PBE+D3(BJ) gives a (001) slab of rock-salt SrS (17.9 Å thick layer) an E_vac − E_CBM of 1.72 eV.
GGA-PBE predicts that a (010) slab of Cd2ZnSeTe2 (#44) (10.9 Å thick layer) has an E_vac − E_CBM of 3.85 eV.
GGA-PBEsol predicts that the (11-20) surface of rhombohedral GeSe (R3m) (21.5 Å film) has an E_vac − E_CBM of 4.27 eV. Experimentally, GeSe (Pnma) has an electron affinity of 4.27 eV (ionisation energy less the band gap).
GGA-PBE predicts that a (100) slab of TiZrO4 (#113) (7.2 Å thick layer) has an E_vac − E_CBM of 4.93 eV.
GGA-PBEsol predicts that a (010) slab of CaCdS2O8 (#38) (10.4 Å thick layer) has an E_vac − E_CBM of 3.97 eV.
GGA-PBE predicts that a (11-20) slab of K2Sn2AsSb (#156) (4.3 Å thick layer) has an E_vac − E_CBM of 2.46 eV.
GGA-PBEsol gives a (0001) slab of lonsdaleite (C) (#194) (H-capped slab of thickness 6.2 Å) an E_vac − E_CBM of 0.90 eV.
DFT-LDA predicts that a (010) slab of SnSiO4 (#65) (9.6 Å thick layer) has an E_vac − E_CBM of 5.78 eV.